1. CGe2HfSi2 (space group #44): PET-OMat-S (machine-learned potential) (remark: without LO-TO splitting) highest phonon wavenumber at q = 0 (without LO–TO splitting) 716 1/cm
2. intermetallic Zr2Co2In (space group #127), +1.5% [100] uniaxial strain: PBEsol computed band-gap energy 0.00 eV
3. B2 AlRu, (001) biaxial strain, ε = +2.4%: PBE wavenumber of the lowest-lying optical phonon at the Brillouin zone centre (negative if imaginary) 288.8 1/cm
4. Au5Sn (space group R32), +0.8% biaxial strain in the (10-10) plane: r2SCAN volume 18.5 Å³/atom [expt.: unstrained Au5Sn (R32): volume = 17.88 Å³/atom (diffraction)]
5. low quartz (O2Si): PBE computed band-gap energy 5.84 eV [expt.: band gap = 9.0 eV (quartz, approximate)]
6. YInO3 (yttrium indium oxide) (space group #155): SevenNet-0 (machine-learned potential) modulus of rigidity (Hill average) 55.01 GPa, aggregate Young's modulus Y (VRH) 146.3 GPa, C11 236.8 GPa, C12 125.8 GPa, C13 100.7 GPa, C33 181.6 GPa
7. wurtzite AlSb, -2.25% [0001] uniaxial strain: PET-OMat-S (machine-learned potential) (remark: without LO-TO splitting) highest phonon wavenumber at q = 0 (without LO–TO splitting) 318 1/cm [expt.: unstrained AlSb (F-43m): highest zone-centre phonon = 319 cm⁻¹ (infrared reststrahlen reflectivity)]
8. ScHf4N5 (scandium hafnium nitride) (space group #87), -2% [110] uniaxial strain: PBE unit-cell edge length c 4.533 Å, ρ_calc 12.00 g/cm^3, ⟨dNN⟩ 2.234 Å, d_min(Hf–first shell) 2.232 Å, longest Hf–neighbour distance in the first coordination sphere 2.275 Å, avg. transverse strain εT 0.452 %
9. LaAgO3 (lanthanum silver oxide) (space group #221), at a pressure of 10 GPa: rSCAN computed band-gap energy 0.00 eV
10. intermetallic Fe3Co2Pd (space group #123), constrained to the Fe3Co2Ni lattice: WC electronic density of states near the Fermi level (within about 0.2 eV) 0.971 states/eV per atom, spin polarization near the Fermi level -74.70 %, maximum local spin moment 2.755 μ_B
11. CSiSn2 (space group #115): PBEsol wavenumber of the lowest-lying optical phonon at the Brillouin zone centre (negative if imaginary) 82.51 1/cm
12. gupeiite (Fe3Si), at a pressure of 5 GPa: PET-OMat-S (machine-learned potential) volume 10.6 Å³/atom [expt.: Fe3Si (Fm-3m) at ambient pressure: volume = 11.24 Å³/atom (diffraction)]
13. ordered Sn0.5Ge0.25Si0.25O2 (space group #47): rigid-ion Morse (force field) volume 10.4 Å³/atom
14. Cs2PdI6 (cesium palladium iodide) (space group #139): HSE06 computed band-gap energy 1.40 eV
15. HfZr (space group R-3m): PBE formation energy from the elements 0.06 eV/atom
16. ordered Ta0.5Nb0.5P (space group #8): PW91 computed band-gap energy 0.00 eV
17. ordered Sn0.25Si0.25Ge0.5 (space group #160), -3% biaxial (0001) strain at constant perpendicular cell length: GFN1-xTB (tight binding) strain energy Es 23.71 meV atom⁻¹, average in-plane stress (σxx + σyy)/2 (tensile > 0) -5.235 GPa
18. Na5NiSN2 (space group P4/mmm): PBEsol net spin moment 0.11 μB/atom
19. tetragonal BaO2 (space group #139), (110) biaxial strain, ε = -2%: PBE (remark: without LO-TO splitting) highest phonon wavenumber at q = 0 (without LO–TO splitting) 895 1/cm [expt.: unstrained BaO2 (I4/mmm): highest zone-centre phonon = 843 cm⁻¹ (powder, Raman)]
20. CdI2-type Se2Sn: r2SCAN+rVV10 volume 26.3 Å³/atom [expt.: volume = 25.74 Å³/atom (diffraction)]
21. O2Ti(B): LDA volume 11.5 Å³/atom [expt.: TiO2 (P42/mnm): volume = 10.41 Å³/atom (diffraction)]
22. ordered ZnSe0.5Te0.5 (space group #160): GW (G0W0 from PBE) computed band-gap energy 1.45 eV [expt.: ZnSe0.5Te0.5 (alloy, F-43m): band gap = 2.3 eV]
23. sylvanite (AgAuTe4): HSE03 computed band-gap energy 0.00 eV [expt.: band gap = 0 eV (metallic, no gap)]
24. VNbS4 (vanadium niobium sulfide) (space group #10): PBEsol volume 17.2 Å³/atom
25. Ga3AlN4 (space group Pm), Pm order with 33% unlike pairs: PBE+D3(BJ) formation energy from the elements -0.82 eV/atom
26. Cd3S2Se (space group P3m1), +0.75% biaxial strain in the (0001) plane: PBE0@PBE computed band-gap energy 2.20 eV
27. Ca2TiRuO6 (calcium titanium ruthenium oxide) (space group #25): LDA electronic density of states near the Fermi level (within about 0.2 eV) 0.331 states/eV per atom
28. intermetallic Ca2AgPb (space group #38): PBE electronic density of states near the Fermi level (within about 0.2 eV) 0.461 states/eV per atom, ⟨vF⟩ 4.379 10⁵ m/s
29. ordered ZnTe0.25Se0.75 (space group #215): PBE volume 25.0 Å³/atom
30. intermetallic Ag5In4Sn (space group #8), (010) biaxial strain, ε = +2%: r2SCAN electronic density of states near the Fermi level (within about 0.2 eV) 0.316 states/eV per atom, average in-plane stress (σxx + σyy)/2 (tensile > 0) 1.803 GPa
31. ordered ZnSn0.5Ge0.5O3 (space group #146): AM05 (remark: doubtful) hole eff. mass (directional harmonic avg.) 2.897 mₑ
32. ZnLa4HgSe8 (space group I-4), -1% biaxial strain in the (001) plane: PBE volume 32.1 Å³/atom